Task: estimate the LAK result for layered caesium antimony iodide.
Answer: calculated direct band gap 1.64 eV

Q: What does HSEsol give for ilmenite magnesium titanium trioxide (remark: without LO-TO splitting)?
A: The ω_max(Γ) is 736 cm^-1.
When it is measured, the highest zone-centre phonon is 714 cm⁻¹ (powder, 293 K, Raman spectroscopy).

Q: What does LDA give for Cu2RbS4V (Ama2, No. 40)?
A: The lattice constant a is 7.145 Å, the b-axis lattice constant is 17.600 Å and the unit-cell edge length c is 5.267 Å.
In experiments on Cu2RbS4V (Ama2), a = 7.382, b = 18.187, c = 5.413 Å (293 K, diffraction, on the paper's own axes).

Q: What does HSEsol give for c-boron monophosphide?
A: The calculated electronic band gap is 1.87 eV.
As measured, BP (F-43m) has a band gap of 2.0 eV (300 K).

Q: What does PBE give for ZrAu2 (I4/mmm)?
A: The mean atomic volume is 19.1 A^3/atom.

Q: What does MS2 give for α-AuTi?
A: The mean atomic volume is 16.5 A^3/atom.
In the lab, AuTi (Pm-3m) shows a volume of 17.23 Å³/atom (diffraction).

Q: What does revTPSS give for rock salt lead monotelluride (Fm-3m, No. 225)?
A: The mean atomic volume is 34.3 A^3/atom.
In experiments on it, the volume is 33.73 Å³/atom (diffraction).

Q: What does PET-MAD (a learned potential that was trained on r²SCAN), at its own relaxed structure and not DFT's give for antifluorite dilithium oxide?
A: The formation enthalpy is -2.00 eV atom⁻¹.
In the lab, Li2O (Fm-3m) shows a formation enthalpy of -594 kJ/mol (298 K).

Task: estimate the diffusion Monte Carlo result for α-trilithium nitride (r²SCAN-relaxed geometry).
Answer: crystal cohesive energy 2.86 eV atom⁻¹

Task: estimate the revPBE result for zinc-blende InP (F-43m).
Answer: bulk elastic modulus 56 GPa
As measured, it has a bulk modulus of 71.1 GPa.

Q: What does HSE06 give for L12 Pd3Y (Pm-3m, No. 221)?
A: The lattice constant a is 4.100 Å.
Experimentally, Pd3Y (Pm-3m) has a = 4.076 Å (ordered Cu3Au type).

Task: estimate the SCAN result for fluorite-type plumbous fluoride.
Answer: modulus of elasticity in shear (isotropic) 25.2 GPa, Young's modulus of a randomly oriented polycrystal 68.5 GPa, isotropic transverse contraction ratio 0.359, single-crystal elastic constant C11 117 GPa, single-crystal elastic constant C12 63.2 GPa and single-crystal elastic constant C13 63.2 GPa
In experiments on it, the shear modulus is 22.43 GPa (fluorite, single crystal, 298 K, Hill average of single-crystal constants, resonance), the Young's modulus is 60.6 GPa (β), the Poisson's ratio is 0.333 (fluorite, 300 K, Hill average of single-crystal elastic constants, ultrasonic pulse), the C11 is 88.8 GPa (fluorite, single crystal) and the C12 is 47.2 GPa (fluorite, single crystal).

Q: What does HSE06 give for stannite CZGeSe (I-42m, No. 121)?
A: The calculated direct band gap is 0.88 eV.
Measurements on Cu2ZnGeSe4 (I-4) find a band gap of 1.38 eV (powder, diffuse reflectance).

Q: What does optB86b-vdW give for AlB2-type MgB2 (P6/mmm)?
A: The longitudinal sound speed is 10.8 km s⁻¹, the shear-wave speed is 6.73 km s⁻¹ and the ΘD is 1013 K.
Measurements on it find a Debye temperature of 965 K (polycrystal, calorimetric).

Task: estimate the vdW-DF3-opt2 result for ilmenite-type cobalt titanium trioxide (remark: in its own antiferromagnetic order).
Answer: net magnetization 0.00 μ_B/atom

Task: estimate the HSEsol result for KP3Si2 (C2/c, No. 15).
Answer: formation enthalpy -0.40 eV atom⁻¹

Task: estimate the PBEsol result for As2EuIn2 (P6_3/mmc, No. 194).
Answer: formation enthalpy -0.62 eV atom⁻¹

Task: estimate the PBE result for Cu3SbSe4 (I-42m).
Answer: single-crystal elastic constant C33 74.8 GPa, single-crystal elastic constant C44 27.9 GPa and single-crystal elastic constant C66 25.8 GPa

Task: estimate the LAK result for Magnéli phase tetravanadium heptoxide.
Answer: mean atomic volume 10.3 A^3/atom
When it is measured, the volume is 9.82 Å³/atom (diffraction).

Q: What does r²SCAN+D3 give for O18Se5Sr2V3 (Pnma, No. 62)?
A: The site-resolved spin magnetic moment of V is 0.70 μ_B.

Task: estimate the B3LYP result for yttrium hypocarbide electride.
Answer: lattice constant a 3.657 Å and unit-cell edge length c 18.241 Å
In the lab, Y2C (R-3m) shows a = 3.617, c = 17.96 Å (anti-CdCl2 type).

Task: estimate the r²SCAN+D3 result for skutterudite cobalt triphosphide.
Answer: formation enthalpy -0.55 eV atom⁻¹
Experiment gives CoP3 (Im-3) a formation enthalpy of -204.6 kJ/mol (298 K).

Q: What does HSEsol give for B1 rubidium chloride?
A: The single-crystal elastic constant C33 is 40.2 GPa, the single-crystal elastic constant C44 is 5.2 GPa and the single-crystal elastic constant C66 is 5.2 GPa.
In the lab, it shows a C44 of 4.78 GPa (300 K).

Q: What does vdW-DF-cx give for rock salt ytterbium(II) sulfide (Fm-3m, No. 225)?
A: The single-crystal elastic constant C33 is 195 GPa, the single-crystal elastic constant C44 is 39.8 GPa and the single-crystal elastic constant C66 is 39.8 GPa.

Task: estimate the revPBE+D3 result for cubic pyrochlore silver metaantimonate.
Answer: mean atomic volume 13.9 A^3/atom
In the lab, it shows a volume of 13.44 Å³/atom (298 K, diffraction).

Task: estimate the r²SCAN with independent particles and HSE06's gap, where absorption reaches 1 per μm result for corundum-type Mg4Ta2O9 (P-3c1) (on the r2SCAN structure).
Answer: calculated Eg^opt 6.01 eV

Q: What does BEEF-vdW give for AuI3Rb (C2/m, No. 12)?
A: The lattice constant a is 13.507 Å, the b-axis lattice constant is 8.108 Å, the unit-cell edge length c is 9.359 Å and the beta is 115.83 °.
Experimentally, it has a = 13.447, b = 7.873, c = 8.767 Å (single crystal, 200 K, single-crystal X-ray diffraction, on the paper's own axes).

Task: estimate the AM05 result for iridium(IV) selenide (IrSe2) (Pnma, No. 62).
Answer: mean atomic volume 19.4 A^3/atom
When it is measured, the volume is 19.35 Å³/atom (diffraction).

Task: estimate the r²SCAN+D4 result for antifluorite Li2Te (Fm-3m).
Answer: formation enthalpy -1.19 eV atom⁻¹
Experiment gives Li2Te (Fm-3m) a formation enthalpy of -355.64 kJ/mol (298.15 K).

Q: What does BEEF-vdW give for ζ-Fe2N-type vanadium hemicarbide?
A: The formation enthalpy is -0.45 eV atom⁻¹.
In experiments on V2C (phase not stated), the formation enthalpy is -147.5 kJ/mol (298 K).

Task: estimate the PBE0 result for Na2In2GeS6 (Cc).
Answer: calculated direct band gap 4.13 eV
Experimentally, it has a band gap of 3.17 eV (powder, 298 K, UV-vis diffuse reflectance).

Q: What does PBE+D3 give for calcium metastannate (CaSnO3) (Pnma, No. 62)?
A: The mean atomic volume is 12.5 A^3/atom.
Experiment gives it a volume of 12.42 Å³/atom (diffraction).